{"formula": "r-BN", "sg": "R3m, #160", "case": "atomically thin sheet, layer count 1", "xc": "rev-vdW-DF2", "IP [eV]": 5.97}
{"formula": "BaI2", "sg": "Pnma, #62", "xc": "r²SCAN", "mean high-frequency relative permittivity": 3.979, "long-wavelength refractive index n∞ averaged over polarisation directions": 1.995}
{"formula": "Sn3S2Se4", "sg": "P3m1, #156", "case": "chlorine dopant on a sulfur site (ClS) (site 2 of 2), x_Cl = 25%", "xc": "PBE+D3(BJ)", "remark": "doubtful", "total spin magnetic moment of the cell [μB]": 0.278, "maximum spin magnetic moment on a single atom [μB]": 0.078}
{"formula": "YRh2Si2", "sg": "I4/mmm, #139", "xc": "r²SCAN", "lattice parameter a [Å]": 4.043, "unit-cell edge length c [Å]": 9.948, "theoretical density [g cm⁻³]": 7.167, "average nearest-neighbour interatomic distance [Å]": 2.531, "smallest interatomic separation [Å]": 2.387, "lab value": "a = 4.018, c = 9.897 Å (powder, X-ray diffraction)"}
{"formula": "Li2TaNbO6", "sg": "R3, #146", "case": "neutral missing oxygen atom (VO) (site 1 of 2), 40-atom host supercell, chemical potentials taken from the elemental phases", "xc": "PBE", "formation energy E_f [eV]": 6.13}
{"formula": "Ru4CoNiAl6", "sg": "Cmmm, #65", "case": "(010) face, 12.4-Å-thick slab", "xc": "SevenNet-0 (machine-learned potential)", "surface energy per unit area [J m-2]": 2.10}
{"formula": "NiZnAl4", "sg": "I422, #97", "case": "cadmium dopant on a zinc site (CdZn), substituted fraction x = 1/4", "xc": "PBE", "mean density of states in a window of roughly ±0.4 eV centred on EF [states/eV per atom]": 0.378}
{"formula": "CdTeMoO6", "sg": "P-421m", "case": "sheet, 1 layer", "xc": "PBE+D3(BJ)", "conduction band minimum below the vacuum level [eV]": 4.80}
{"formula": "ZrTiO4", "sg": "C2/m, #12", "xc": "PBEsol", "calculated electronic band gap [eV]": 2.74, "lab value": "ZrTiO4 (alloy, Pbcn): band gap = 3.65 eV (diffuse reflectance at room temperature)"}
{"formula": "CdI2-type SnSe2", "case": "atomically thin sheet, layer count 1", "xc": "r2SCAN+rVV10", "IP [eV]": 6.29}
{"formula": "AlB2-type YB2", "sg": "P6/mmm", "xc": "r²SCAN", "mean density of states in a window of roughly ±0.2 eV centred on EF [states/eV per atom]": 0.277, "average electron speed at the Fermi level [10⁵ m/s]": 6.633}
{"formula": "GdY2N3", "sg": "P-3m1, #164", "case": "(11-20) face, 6.9-Å-thick slab", "xc": "SevenNet-l3i5+D3(BJ) (machine-learned potential)", "surface energy per unit area [J m-2]": 2.15}
{"formula": "In2GaP3", "sg": "Imm2, #44", "case": "(100) face, 6.1-Å-thick slab", "xc": "PBE", "calculated direct band gap [eV]": 1.022}
{"formula": "W2MoSi6", "sg": "Immm, #71", "case": "(001) face, 19.4-Å-thick slab", "xc": "PBE", "E_vac − EF [eV]": 4.91}
{"formula": "tetragonal TlSe", "sg": "I4/mcm, #140", "case": "(101) face, 8.1-Å-thick slab", "xc": "r²SCAN", "average nearest-neighbour interatomic distance [Å]": 2.747, "slab thickness between the outermost nuclei [Å]": 6.273, "smallest interatomic separation [Å]": 2.495}
{"formula": "Pt2Pd2GeSi3", "sg": "Pm", "case": "under -1.6% of biaxial strain in the (001) plane (on the ordered crystal's own axes)", "xc": "PBEsol", "mean density of states in a window of roughly ±0.4 eV centred on EF [states/eV per atom]": 0.285}